LiBa4W2N7 (P2/c): theory against experiment

### Volume
| source | value | notes |
|---|---|---|
| lab | 18.39 Å³/atom | diffraction |
| r²SCAN+rVV10 | 18.24 Å³/atom | calculated |
| r2SCAN meta-GGA | 18.55 Å³/atom | calculated |